We ran DFT (PBEsol) on ScAlGa2O6 (Cm) and found that its energy of formation is -2.56 eV/atom.
When In1 S2 Sc1 Te1 (Imm2, #44) is calculated with PET-OMat-S (machine-learned potential), the energy of formation is -0.93 eV/atom.
We ran DFT (PBEsol) on La1 Ru3 Sb1 Si1 (P-6m2, #187) and found that its energy of formation is -0.43 eV/atom.
When Al3 As3 In1 N1 (Cm, #8) is calculated with DFT (PBEsol), the energy of formation is -0.45 eV/atom.
When Mo1 S8 Ta1 W2 (P-6m2, #187) is calculated with SevenNet-0 (machine-learned potential) (remark: doubtful: it includes the strain energy of another functional's geometry), the energy of formation is -0.90 eV/atom.
We ran DFT (PBE) on ordered SnS0.8Se0.2 (C2/m, #12) and found that its energy of formation is -0.41 eV/atom.
When Al2 Co1 Fe1 (Fm-3m, #225) is calculated with DFT (PBE), the energy of formation is -0.46 eV/atom.
When Ba1 Ca1 O6 Sn1 Ti1 (I-4, #82) is calculated with DFT (PBE), the energy of formation is -2.62 eV/atom.
When Co6 Ge6 Zr1 (P6/mmm, #191) is calculated with SevenNet-0 (machine-learned potential), the energy of formation is -0.36 eV/atom.
When Hg1 Mg2 Se1 Te2 (Imm2, #44) is calculated with DFT (PBEsol), the energy of formation is -0.65 eV/atom.
We ran SevenNet-0 (machine-learned potential) on Al2 Cu1 S5 Sn1 (P3m1, #156) (remark: doubtful: it includes the strain energy of another functional's geometry) and found that its energy of formation is -0.61 eV/atom.
We ran DFT (PBEsol) on TlGaPAs (R3m) and found that its energy of formation is -0.05 eV/atom.
We ran optB88-vdW on Ge3 Mo2 Si5 W2 (Pm, #6) and found that its energy of formation is -0.03 eV/atom.
When YTaO4 (P-4m2) is calculated with revPBE (remark: doubtful: it includes the strain energy of another functional's geometry), the energy of formation is -2.84 eV/atom. Measurements on YTaO4 (M' monoclinic, P2/c) find a formation enthalpy of -2067 kJ/mol (powder, 298 K, oxide melt solution calorimetry with literature oxide enthalpies).
When C3 O8 Pb1 (Immm, #71) is calculated with DFT (PBE) (remark: doubtful: it includes the strain energy of another functional's geometry), the energy of formation is 0.39 eV/atom.
We ran DFT (PBEsol) on Mo1 N3 Zr2 (P-3m1, #164) (remark: doubtful: it includes the strain energy of another functional's geometry) and found that its energy of formation is -1.61 eV/atom.
We ran PET-OMAD-S (machine-learned potential) on Bi1 Hg1 Sr1 (P6_3/mmc, #194) and found that its energy of formation is -0.60 eV/atom.
We ran RPBE on Hg1 Sn1 Zn2 (F-43m, #216) and found that its energy of formation is 0.18 eV/atom.
When As1 In1 Mo6 (Pm-3, #200) is calculated with DFT (PBE), the energy of formation is 0.08 eV/atom.
We ran LAK on Fe1 Hf2 K1 O6 (Amm2, #38) (remark: not the ground state; doubtful: it includes the strain energy of another functional's geometry) and found that its energy of formation is -2.90 eV/atom.
We ran MACE-MPA-0 (machine-learned potential) on ordered Nb0.5Ta0.5 (Cmmm, #65) and found that its energy of formation is -0.01 eV/atom.
When Fe7 Li5 O12 (C2, #5) is calculated with PBE+U, the energy of formation is -1.88 eV/atom.
When SnPbGa2P2As2 (Cm) is calculated with DFT (PBE) (remark: doubtful: it includes the strain energy of another functional's geometry), the energy of formation is -0.01 eV/atom.
We ran PBE+D3(BJ) on NbSeTe (P-6m2) and found that its energy of formation is -0.63 eV/atom.
When Ge2 Sc2 Se5 (P-3m1, #164) is calculated with r2SCAN meta-GGA (remark: doubtful: it includes the strain energy of another functional's geometry), the energy of formation is -1.11 eV/atom.
We ran DFT (PBEsol) on C4 Nb2 Ta1 W1 (Pmm2, #25) and found that its energy of formation is -0.22 eV/atom.
We ran DFT (PBE) on Ga1 In1 O3 (R32, #155) (remark: doubtful: it includes the strain energy of another functional's geometry) and found that its energy of formation is -1.57 eV/atom.
We ran DFT (PBE) on Ba1 Cd1 Mg1 O6 Te1 (F-43m, #216) and found that its energy of formation is -1.72 eV/atom.
When Al1 O4 Ta1 (Cmc2_1, #36) is calculated with DFT (PBEsol), the energy of formation is -2.79 eV/atom.
We ran optB88-vdW on CSi7 (P-43m) and found that its energy of formation is 0.17 eV/atom.
We ran DFT (PBE) on B1 SiC (remark: doubtful: it includes the strain energy of another functional's geometry) and found that its energy of formation is 0.50 eV/atom. Experimentally, SiC (phase not stated) has a formation enthalpy of -65.29 kJ/mol, or -0.3383 eV/atom (298.15 K).
When As1 Bi1 Te1 (P3m1, #156) is calculated with PET-OMAD-S (machine-learned potential) (remark: doubtful: it includes the strain energy of another functional's geometry), the energy of formation is -0.05 eV/atom.